1. ScGaAl (Pmma): PBEsol (remark: without LO-TO splitting) highest Γ-point phonon frequency 413 1/cm
2. Bi2Se2Te (Immm): HSE06+D3(BJ) calculated smallest direct gap 0.463 eV, total-energy difference E − E_R-3m 102.8 meV atom⁻¹; vs lab value: Bi2Se2Te (alloy, R-3m): band gap = 0.25 eV (ARPES at 10-80 K)